Calculated properties

Compound  Symmetry  Theory  Result  expt.
FeSnF4  Cmmm  r²SCAN  net magnetization 0.67 Bohr magnetons per atom  -
rock salt indium phosphide  Fm-3m  PET-OMAD-S (machine-learned potential)  atomic volume 20.4 A^3/atom  InP (F-43m): volume = 25.03 Å³/atom (diffraction)
Mg3Zn2O5  R-3m  PBEsol  effective mass of electrons 0.30 m_0  -
Pd3NiGeSi3  Pm  LDA  near-Fermi-level density of states (DOS, window half-width ≈ 0.2 eV) 0.274 states/eV per atom  -